Calculated properties

Ca2NiIr3Ga4 (P-4m2); r²SCAN; shear modulus 33.2 GPa; Young's modulus 91.5 GPa; Poisson ratio 0.38; density 9.33 g/cm³; hydrostatic bulk modulus 121 GPa; universal anisotropy index 0.32
LiNbRhIn (F-43m); r²SCAN; shear modulus 70.0 GPa; Young's modulus 182 GPa; Poisson ratio 0.30; density 8.39 g/cm³; hydrostatic bulk modulus 149 GPa; universal anisotropy index 0.54
monoclinic Cu6Sn5; r²SCAN; shear modulus 42.4 GPa; Young's modulus 111 GPa; Poisson ratio 0.30; density 8.33 g/cm³; hydrostatic bulk modulus 93.6 GPa; universal anisotropy index 0.10 [experimental value: shear modulus = 32.68 GPa (293 K, from Young's modulus and Poisson's ratio measured in compression), Young's modulus = 112.3 GPa (nanoindentation), Poisson's ratio = 0.31 (ultrasonic pulse-echo), bulk modulus = 84.4 GPa (ultrasonic pulse-echo); Cu6Sn5 (η, P63/mmc): density = 8.28 g/cm³ (298 K)]
hexagonal WMoSe3S (P-6m2, No. 187); r²SCAN+rVV10; shear modulus 37.7 GPa; Young's modulus 91.4 GPa; Poisson ratio 0.21; density 7.60 g/cm³; hydrostatic bulk modulus 39.3 GPa; universal anisotropy index 4.7
ScMg2Pd2Zn2 (C2/m); r²SCAN; shear modulus 28.7 GPa; Young's modulus 77.6 GPa; Poisson ratio 0.35; density 6.23 g/cm³; hydrostatic bulk modulus 86.3 GPa; universal anisotropy index 5.3
monoclinic Sr6NiRu2O12 (C2/m, No. 12); r²SCAN+U; shear modulus 69.1 GPa; Young's modulus 175 GPa; Poisson ratio 0.27; density 5.65 g/cm³; hydrostatic bulk modulus 126 GPa; universal anisotropy index 0.04
cubic ScNiPdSn (F-43m, No. 216); r²SCAN; shear modulus 42.6 GPa; Young's modulus 116 GPa; Poisson ratio 0.36; density 8.36 g/cm³; hydrostatic bulk modulus 138 GPa; universal anisotropy index 1.3
Ti3Mo (Immm); r²SCAN; shear modulus 53.2 GPa; Young's modulus 141 GPa; Poisson ratio 0.33; density 5.98 g/cm³; hydrostatic bulk modulus 135 GPa; universal anisotropy index 0.08
TaNbB2 (Amm2); r²SCAN; shear modulus 220 GPa; Young's modulus 525 GPa; Poisson ratio 0.19; density 10.8 g/cm³; hydrostatic bulk modulus 287 GPa; universal anisotropy index 0.09
Y2GaSbO7 (Imma); r²SCAN; shear modulus 104 GPa; Young's modulus 265 GPa; Poisson ratio 0.27; density 6.04 g/cm³; hydrostatic bulk modulus 192 GPa; universal anisotropy index 0.05
trigonal PbBi4Te7 (P-3m1, No. 164); r²SCAN+rVV10; shear modulus 19.4 GPa; Young's modulus 48.3 GPa; Poisson ratio 0.24; density 7.69 g/cm³; hydrostatic bulk modulus 29.6 GPa; universal anisotropy index 1.8 [experimental value: density = 7.89 g/cm³ (kochkarite, calculated from X-ray cell)]
monoclinic Ca2NiGa2 (C2/m, No. 12); r²SCAN; shear modulus 19.4 GPa; Young's modulus 51.8 GPa; Poisson ratio 0.33; density 4.25 g/cm³; hydrostatic bulk modulus 50.2 GPa; universal anisotropy index 2.5
orthorhombic MgVO(AsO4) (P212121, No. 19); r²SCAN; shear modulus 35.5 GPa; Young's modulus 89.8 GPa; Poisson ratio 0.27; density 3.77 g/cm³; hydrostatic bulk modulus 61.3 GPa; universal anisotropy index 0.78
rhombohedral thallium(III) iodate (R-3, No. 148); r²SCAN+rVV10; shear modulus 16.3 GPa; Young's modulus 43.0 GPa; Poisson ratio 0.32; density 6.13 g/cm³; hydrostatic bulk modulus 38.1 GPa; universal anisotropy index 2.1
tetragonal CuZnMnSnSe4 (I-4, No. 82); r²SCAN+rVV10; shear modulus 11.6 GPa; Young's modulus 32.6 GPa; Poisson ratio 0.40; density 5.23 g/cm³; hydrostatic bulk modulus 56.4 GPa; universal anisotropy index 0.14
triclinic MgFeAlCr3O8 (P1, No. 1); r²SCAN+U; shear modulus 80.1 GPa; Young's modulus 211 GPa; Poisson ratio 0.32; density 4.53 g/cm³; hydrostatic bulk modulus 192 GPa; universal anisotropy index 0.67
monoclinic YTaS4 (C2/c, No. 15); r²SCAN+rVV10; shear modulus 18.7 GPa; Young's modulus 45.7 GPa; Poisson ratio 0.22; density 4.61 g/cm³; hydrostatic bulk modulus 12.7 GPa; universal anisotropy index 5.6
hexagonal TbMg2 (P63/mmc, No. 194); r²SCAN; shear modulus 23.8 GPa; Young's modulus 60.6 GPa; Poisson ratio 0.27; density 4.42 g/cm³; hydrostatic bulk modulus 44.3 GPa; universal anisotropy index 0.14
chalcopyrite copper gallium diselenide; r²SCAN; shear modulus 32.3 GPa; Young's modulus 83.9 GPa; Poisson ratio 0.30; density 5.54 g/cm³; hydrostatic bulk modulus 69.8 GPa; universal anisotropy index 0.78 [experimental value: density = 5.56 g/cm³ (chalcopyrite), bulk modulus = 71 GPa (chalcopyrite)]
hexagonal Ba2Mg6Si3 (P-62m, No. 189); r²SCAN; shear modulus 32.3 GPa; Young's modulus 77.5 GPa; Poisson ratio 0.20; density 2.93 g/cm³; hydrostatic bulk modulus 43.1 GPa; universal anisotropy index 0.05
monoclinic Hf4Mn3Rh (P2/m, No. 10); r²SCAN; shear modulus 48.3 GPa; Young's modulus 126 GPa; Poisson ratio 0.30; density 11.6 g/cm³; hydrostatic bulk modulus 104 GPa; universal anisotropy index 1.5
monoclinic Mn2Ti3O8 (C2/m, No. 12); r²SCAN+U; shear modulus 39.7 GPa; Young's modulus 110 GPa; Poisson ratio 0.38; density 4.29 g/cm³; hydrostatic bulk modulus 152 GPa; universal anisotropy index 8.2
crawfordite (Na3Sr(CO3)(PO4)); r²SCAN; shear modulus 23.1 GPa; Young's modulus 60.9 GPa; Poisson ratio 0.32; density 3.14 g/cm³; hydrostatic bulk modulus 55.9 GPa; universal anisotropy index 1.3 [experimental value: density = 3.05 g/cm³ (crawfordite, natural sample, about 0.81 Sr per formula)]
monoclinic Ti3W (P21/m, No. 11); r²SCAN; shear modulus 47.1 GPa; Young's modulus 127 GPa; Poisson ratio 0.35; density 8.09 g/cm³; hydrostatic bulk modulus 137 GPa; universal anisotropy index 0.70